Calculated properties

MgBe$_2$N$_2$ (space group P-3m1), under 3 GPa / DFT (PBEsol) / volume strain ε$_V$: -1.506 %
B6P (space group R-3m), +2.4% biaxial strain in the (0001) plane / r2SCAN meta-GGA / effective mass of electrons: 0.36 m0
lead (space group Fm-3m), under 2 GPa / r²SCAN+rVV10 / cell volume per atom: 29 Å3/atom [lab value: Pb (Fm-3m) at ambient pressure: volume 30.32 Å³/atom (diffraction)]
cubic rhenium trioxide, under biaxial strain of -2.4% in the (001) plane / DFT (PBEsol) / calculated VBM–CBM gap: 0.0 eV [lab value: unstrained ReO3 (Pm-3m): band gap 0 eV (metallic, no gap)]
2H-CuGaO2 (space group P63/mmc) / DFT (PBEsol) / lattice constant a: 2.974 angstrom / cell length c: 11.43 angstrom / ρ: 6.271 g cm⁻³ / average nearest-neighbor distance: 1.882 angstrom [lab value: CuGaO2 (R-3m): density 6.034 g/cm³ (X-ray)]
iridium oxide (space group P4$_2$/mnm), under 9 GPa / PET-OMAD-S (machine-learned potential) (remark: without LO-TO splitting) / maximum zone-center phonon frequency (no LO-TO splitting): 824 1/cm [lab value: IrO2 (rutile, P42/mnm) at ambient pressure: highest zone-centre phonon 752 cm⁻¹ (Raman scattering)]
copper indium diselenide (space group R-3m) / DFT (PBE) / mean density of states in a window of roughly ±0.2 eV centred on E$_F$: 0.025 states/eV per atom
B2 WMo (space group Pm-3m) / r2SCAN meta-GGA / room-temperature resistivity: 6 micro-ohm cm